HSE run on ordered SrNi2Mg1.5Zn1.5 (Cmmm) finished: volume = 18.6 Å^3/atom
r²SCAN run on ordered ScZrFeSi1.5Ge0.5 (Cm) finished: volume = 16.2 Å^3/atom
GGA-PBEsol run on WZr2Ge2 (P4/mbm) finished: volume = 17.4 Å^3/atom
PET-OMat-S (machine-learned potential) run on SiCo3Ge2 (P6/mmm) finished: volume = 13.5 Å^3/atom
r²SCAN run on ordered Zr0.5Ti1.5Ge (Fmm2) finished: volume = 17.2 Å^3/atom
MACE-MPA-0 (machine-learned potential) run on W2Fe3V3Zr2Hf2 (R3m) finished: volume = 16.2 Å^3/atom
GGA-PBEsol run on PdIr5 (P-3m1) finished: volume = 14.1 Å^3/atom
HSE run on ordered LiAl0.5Ga0.5Se2 (C2) finished: volume = 23.3 Å^3/atom
GGA-PBEsol run on ordered Li0.5Na0.5PbBr2Cl (P1) finished: volume = 29.2 Å^3/atom
GGA-PBEsol run on ordered Ba1.5Sr0.5Ir4CuSb3 (Fmm2) finished: volume = 21.2 Å^3/atom
EAM (force field) run on Mo2TaTi2 (R-3m) finished: volume = 16.9 Å^3/atom
PET-MAD-S 1.6 (machine-learned potential) run on AuPtMg2Ba (I4mm) finished: volume = 23.9 Å^3/atom
PET-OMat-S (machine-learned potential) run on 3R beta-CuCNS finished: volume = 17.5 Å^3/atom; vs lab value: CuCNS (Pbca): volume 16.53 Å³/atom (diffraction)
GGA-PBEsol run on ZrWSi (Fmmm) finished: volume = 16.9 Å^3/atom
HSE run on Ag2SiS3 (Cmc21) finished: volume = 21.7 Å^3/atom
HSE run on La6IrTe2 (P-62m) finished: volume = 30.7 Å^3/atom
r²SCAN run on NiPt2Ti3Si3 (P3m1) finished: volume = 16.0 Å^3/atom
r²SCAN run on SnAu2 (I4/mmm) finished: volume = 20.1 Å^3/atom
PET-MAD-S 1.6 (machine-learned potential) run on MoP (molybdenum phosphide) (I41md) finished: volume = 14.5 Å^3/atom; vs lab value: MoP (P-6m2): volume 14.35 Å³/atom (diffraction)
GGA-PBEsol run on ordered In0.6Al0.4P0.6As0.4 (Imm2) finished: volume = 24.3 Å^3/atom
r²SCAN run on Pt5Pd7Nb4 (Cm) finished: volume = 15.5 Å^3/atom
GGA-PBEsol run on Ir5Ta4Hf (P4/mmm) finished: volume = 15.8 Å^3/atom
HSE run on SrHfO3 (strontium hafnate) (Ima2) finished: volume = 14.9 Å^3/atom
SevenNet-l3i5 (machine-learned potential) run on Fe3LaCa2O9 (P-3m1) finished: volume = 11.6 Å^3/atom
GFN1-xTB (tight binding) run on ordered Si0.25Ge0.75 (I-42d) finished: volume = 23.7 Å^3/atom
r²SCAN run on Li2AgNaBa4Te4F4 (I-42m) finished: volume = 25.6 Å^3/atom
PET-MAD-S 1.6 (machine-learned potential) run on K2BF6 (Cm) finished: volume = 14.5 Å^3/atom
SevenNet-l3i5 (machine-learned potential) run on NiTaSi (P-62m) finished: volume = 13.6 Å^3/atom
HSE run on TaTlSe3 (Pnma) finished: volume = 27.2 Å^3/atom
PET-MAD-S 1.6 (machine-learned potential) run on Pd4InSb3 (Imm2) finished: volume = 20.5 Å^3/atom
r2SCAN+rVV10 run on InNiPdY (F-43m) finished: volume = 17.9 Å^3/atom
SevenNet-l3i5 (machine-learned potential) run on U2SbN2 (I4/mmm) finished: volume = 18.5 Å^3/atom; vs lab value: volume 18.70 Å³/atom (diffraction)